{"compound": "C1 Co1 Mn2 Zn1", "space_group": "P4/mmm", "method": "r²SCAN", "theoretical VBM–CBM gap [eV]": 0.0}
{"compound": "Na2 Rb1 S4 Sb1", "space_group": "I-42m", "method": "HSE06", "theoretical VBM–CBM gap [eV]": 3.5}
{"compound": "Br1 Cu1 Se2", "space_group": "P2_1/c", "method": "HSE06", "theoretical VBM–CBM gap [eV]": 1.6}
{"compound": "KNbW2Se6", "space_group": "P-62m", "method": "DD-r²SCANH with spin-orbit coupling", "theoretical VBM–CBM gap [eV]": 1.5}
{"compound": "CsCuZrTe3", "space_group": "Cmcm", "method": "HSE06", "theoretical VBM–CBM gap [eV]": 0.2}
{"compound": "Ba8 Fe1 La1", "space_group": "P-3m1", "method": "GGA-PBEsol", "theoretical VBM–CBM gap [eV]": 0.0}
{"compound": "chromium(III) chloride", "space_group": "P6_3/mcm", "method": "r²SCAN", "theoretical VBM–CBM gap [eV]": 2.8, "measured": "CrCl3 (phase not stated): band gap = 3.0 eV (bulk)"}
{"compound": "Cu1 O8 W2 Y1", "space_group": "P-1", "method": "r²SCAN", "theoretical VBM–CBM gap [eV]": 1.3}
{"compound": "rocksalt cesium chloride", "method": "HSE06", "theoretical VBM–CBM gap [eV]": 6.2, "measured": "CsCl (CsCl type, Pm-3m): band gap = 8.3 eV (mostly low-temperature values)"}
{"compound": "ordered KMgAs0.5P0.5", "space_group": "P4/nmm", "method": "HSE06", "theoretical VBM–CBM gap [eV]": 2.3}
{"compound": "Ba1 Cd2 P2", "space_group": "I4/mmm", "method": "HSE06", "theoretical VBM–CBM gap [eV]": 0.7, "measured": "Ba1 Cd2 P2 (P-3m1): band gap = 1.46 eV (powder, photoluminescence)"}
{"compound": "Cs2 Te3", "space_group": "Cmc2_1", "system": "start: r²SCAN", "method": "GW (G0W0@r²SCAN)", "theoretical VBM–CBM gap [eV]": 1.4}